Simulation summary

Task: estimate the PET-OMAD-S (machine-learned potential) result for HfSc3Ga4Sb4 in I4mm.
Answer: volume 21 Å³ per atom

Task: estimate the LAK result for CdGeTeO6 in P312.
Answer: volume 12 Å³ per atom

Q: What does GGA-PBEsol give for NaLiBe2P2 in P-3m1?
A: The volume is 15 Å³ per atom.

Q: What does r²SCAN give for LiIO3 in P63?
A: The volume is 13 Å³ per atom.
In the lab, it shows a volume of 13.44 Å³/atom (diffraction).

Task: estimate the PET-MAD-S 1.6 (machine-learned potential) result for KBrCl2 in P63/mmc.
Answer: volume 40 Å³ per atom

Q: What does PET-MAD-S 1.6 (machine-learned potential) give for C54 RuAl2?
A: The volume is 14 Å³ per atom.

Q: What does GFN1-xTB (tight binding) give for SbGa4PAs4 in R3m (under an applied pressure of 2 GPa)?
A: The volume is 24 Å³ per atom.

Task: estimate the PET-OMAD-S (machine-learned potential) result for RuGa3 in P42/mnm.
Answer: volume 17 Å³ per atom
When it is measured, the volume is 17.56 Å³/atom (diffraction).

Task: estimate the r²SCAN result for ordered Mg0.5Cd0.5S in R-3m.
Answer: volume 24 Å³ per atom

Task: estimate the r2SCAN+rVV10 result for MnCoS2 in P-4m2.
Answer: volume 16 Å³ per atom

Task: estimate the r2SCAN+SOC result for Ca3In2O6 in I4/mmm (under an applied pressure of 6 GPa).
Answer: volume 14 Å³ per atom

Q: What does GGA-PBEsol give for BaSrS2O8 in R-3 (under an applied pressure of 10 GPa)?
A: The volume is 12 Å³ per atom.

Q: What does GGA-PBEsol give for La3CoSn in Pm-3m (biaxially strained by -0.8% in the (111) plane)?
A: The volume is 28 Å³ per atom.

Q: What does PET-OMat-S (machine-learned potential) give for In2AlGaSe6 in P1?
A: The volume is 29 Å³ per atom.

Task: estimate the PBEsol+D3 result for Cs4Cu4Te3Se in Cm.
Answer: volume 38 Å³ per atom

Q: What does BEEF-vdW give for Ta2V3Cu in R-3m?
A: The volume is 15 Å³ per atom.

Q: What does r2SCAN+D3(BJ)+SOC give for AuAg2 in C2/m?
A: The volume is 17 Å³ per atom.

Q: What does PET-OMat-S (machine-learned potential) give for Cs2HfBr5I in I4mm (-2% strain applied along the [110] axis)?
A: The volume is 41 Å³ per atom.

Task: estimate the BLYP result for ScTiPt4Al2 in P4/mmm.
Answer: volume 17 Å³ per atom

Task: estimate the HSE06 result for Zr2HgN in Cmcm.
Answer: volume 17 Å³ per atom

Q: What does PET-MAD-S 1.6 (machine-learned potential) give for Sn5GeSi4C2 in Cm (biaxially strained by +1% in the (001) plane)?
A: The volume is 22 Å³ per atom.

Task: estimate the r²SCAN result for TiTa2W3 in Cmm2.
Answer: volume 17 Å³ per atom

Q: What does HSE06 give for Ca2CdO3 in Immm?
A: The volume is 14 Å³ per atom.

Task: estimate the GGA-PBEsol result for Rb2MnI4 in I4/mmm.
Answer: volume 41 Å³ per atom

Q: What does GGA-PBEsol give for NbCuNi6 in Cmmm (biaxially strained by -2% in the (001) plane)?
A: The volume is 11 Å³ per atom.

Task: estimate the GGA-PBEsol result for W2CuRh in Pmm2.
Answer: volume 14 Å³ per atom

Q: What does GGA-PBEsol give for ordered Ru2Ge0.5Si0.5 in P4/mmm?
A: The volume is 15 Å³ per atom.

Task: estimate the SevenNet-l3i5 (machine-learned potential) result for Al4Pt2GaGe in P-6m2.
Answer: volume 17 Å³ per atom

Task: estimate the r²SCAN result for SrRhSi in P4/nmm.
Answer: volume 25 Å³ per atom

Task: estimate the HSE12s result for Fe2P-type Pd2Ge (biaxially strained by -3% in the (0001) plane).
Answer: volume 15 Å³ per atom

Q: What does r²SCAN give for sylvanite (AuAgTe4)?
A: The volume is 29 Å³ per atom.
In experiments on it, the volume is 27.76 Å³/atom (diffraction).

Task: estimate the GGA-PBEsol result for AuAlTe2 in I-42d.
Answer: volume 29 Å³ per atom